Calculated properties

## cubic Co2Hf in Fd-3m
optB88-vdW results
remark: doubtful
formation energy per atom: -0.40 eV atom⁻¹
experiment: formation enthalpy = -118 kJ/mol (by direct synthesis calorimetry)

## Ge4S2SeTe in Pmm2
rev-vdW-DF2 results
formation energy per atom: -0.20 eV atom⁻¹

## Sn4C3Ge in Pmm2
PET-OMat-S (machine-learned potential) results
remark: doubtful: it includes the strain energy of another functional's geometry
formation energy per atom: 0.84 eV atom⁻¹

## hexagonal In2PSbSr in P63mc
MACE-MPA-0 (machine-learned potential) results
formation energy per atom: -0.50 eV atom⁻¹

## Li16Nb2N8O in R-3
SevenNet-l3i5 (machine-learned potential) results
formation energy per atom: -0.90 eV atom⁻¹

## tetragonal ordered Ba0.5Sr0.5H2 in P4/mmm
PBEsol results
formation energy per atom: -0.50 eV atom⁻¹

## monoclinic B2MnP2Rh in Pm
optB88-vdW results
remark: doubtful: it includes the strain energy of another functional's geometry
formation energy per atom: -0.05 eV atom⁻¹

## VWS2Se2 in P3m1
PBE+D3(BJ) results
formation energy per atom: -0.80 eV atom⁻¹